Calculated properties

r²SCAN+rVV10 predicts that GeBiSbSe4 (I-4m2) has a computed energy band gap of 0.00 eV.
DFT-LDA predicts that orthorhombic ScGeSbTe$_4$ (Cmme) ((001) biaxial strain, ε$_∥$ = +1.6%, ε$_⊥$ = 0) has a computed energy band gap of 0.00 eV.
HSE06@PBE gives rhombohedral Cs$_6$OBr$_4$ (R$\bar{3}$c) a computed energy band gap of 3.47 eV.
Experimentally, ZrO2 (phase not stated) at ambient pressure has a band gap of 5.8 eV (indirect). GW (G0W0@PBEsol) gives ZrO2 (Pca21) (at 7.5 GPa) a computed energy band gap of 5.59 eV.
SCAN gives cubic Ag$_2$ZnGe (Fm$\bar{3}$m) a computed energy band gap of 0.00 eV.
DFT-LDA predicts that trigonal Nb$_4$TaCrN$_6$ (P3m1) has a computed energy band gap of 0.00 eV.
In experiments on unstrained CsCl (CsCl type, Pm-3m), the band gap is 8.3 eV (mostly low-temperature values). GW (G0W0@PBE) predicts that alpha-cesium chloride (Pm$\bar{3}$m) (under biaxial strain of -0.5% in the (111) plane) has a computed energy band gap of 7.81 eV.
MS2 gives rhombohedral Ga$_4$NPSb$_2$ (R3m) a computed energy band gap of 0.00 eV.
PBE+SOC gives tetragonal Ni$_2$Ta (I4/mmm) ((100) biaxial strain, ε$_∥$ = +2.25%, ε$_⊥$ = 0) a computed energy band gap of 0.00 eV.
HSE06@PBE predicts that monoclinic ordered Si$_{0.5}$Ge$_{2.5}$N$_4$ (Pm) (under uniaxial strain of +2.4% in the [010] direction) has a computed energy band gap of 3.49 eV.
PBE0 predicts that orthorhombic Zr$_3$N$_2$O$_3$ (Cmcm) has a computed energy band gap of 4.89 eV.
GLLB-SC gives Mo4S3Se5 (P3m1) (P3m1 order with 15% unlike pairs) a computed energy band gap of 0.77 eV.
SCAN predicts that isoferroplatinum (FePt$_3$) (remark: not the ground state) has a computed energy band gap of 0.00 eV.
GW (G0W0@PBE) gives monoclinic ordered AsSbSe$_{0.5}$Te$_{2.5}$ (Pm) ((001) biaxial strain, ε$_∥$ = +1%, ε$_⊥$ = 0) (remark: doubtful: the k-points may have missed a band edge, or a crossing of bands) a computed energy band gap of 0.29 eV.
HSE06@PBE predicts that rhombohedral NbTaAgLiO$_6$ (R3) (under uniaxial strain of -1% in the [1$\bar{1}$00] direction) has a computed energy band gap of 3.98 eV.
HSE06@PBE gives orthorhombic Zr$_2$PbBaO$_6$ (Pmm2) (under biaxial strain of -1.5% in the (001) plane) a computed energy band gap of 4.96 eV.
RPBE predicts that orthorhombic CoPtB$_2$ (Pmn2$_1$) has a computed energy band gap of 0.00 eV.
DFT (PBEsol) gives Ga3AlBi4 (R3m) a computed energy band gap of 0.00 eV.
As measured, TiO2 (anatase, I41/amd) has a band gap of 3.2 eV. r2SCAN meta-GGA gives TiO2 (Fd-3m) a computed energy band gap of 3.76 eV.
Measurements on SnO2 (P42/mnm) find a band gap of 3.59 eV. HSE06 hybrid DFT predicts that trigonal tin dioxide (P3$_1$21) has a computed energy band gap of 3.34 eV.
HSE06 hybrid DFT predicts that ScIn3N4 (P3m1) (+1.6% biaxial strain in the (0001) plane) has a computed energy band gap of 1.56 eV.
When unstrained K2As2SnS6 (P-3) is measured, the band gap is 1.89 eV (powder, diffuse reflectance). GW (G0W0@PBE) gives trigonal K$_2$As$_2$SnS$_6$ (P$\bar{3}$) (under uniaxial strain of +1.5% in the [11$\bar{2}$0] direction) a computed energy band gap of 2.15 eV.
Measurements on PbS (Fm-3m) find a band gap of 0.42 eV (300 K). GW (G0W0@PBE) gives galena (lead sulfide) a computed energy band gap of 0.78 eV.
HSE06@PBE gives orthorhombic BaSi$_6$N$_8$ (Imm2) a computed energy band gap of 4.57 eV.
GFN1-xTB (tight binding) gives SnGeSi4N8 (Pm) (+3% biaxial strain in the (001) plane) a computed energy band gap of 1.56 eV.
Measurements on unstrained InAs (sphalerite, F-43m) find a band gap of 0.36 eV (at Γ). DFT (PBEsol) predicts that zinc-blende InAs (F-43m) (+2.25% biaxial strain in the (110) plane) has a computed energy band gap of 0.00 eV.
HSE06@PBE predicts that cubic BiZrSrKO$_6$ (F$\bar{4}$3m) has a computed energy band gap of 2.89 eV.
DFT (PBE) predicts that CdZnV2O7 (C2) (+2.25% biaxial strain in the (001) plane) has a computed energy band gap of 2.39 eV.
HSE06@PBE gives monoclinic Cd$_4$Mg$_3$SeTe$_6$ (Cm) (under biaxial strain of +1% in the (001) plane) a computed energy band gap of 2.01 eV.
DFT-LDA gives Au2AgGa (P-6m2) a computed energy band gap of 0.00 eV.
r2SCAN meta-GGA predicts that orthorhombic Pd$_4$PtCo$_4$Fe$_3$ (Pmm2) (under biaxial strain of -0.75% in the (010) plane) has a computed energy band gap of 0.00 eV.
HSE06 hybrid DFT gives orthorhombic ordered Hf$_{0.25}$Zr$_{0.5}$Ti$_{0.25}$O$_2$ (Cmmm) ((001) biaxial strain, ε$_∥$ = -3%, ε$_⊥$ = 0) a computed energy band gap of 4.35 eV.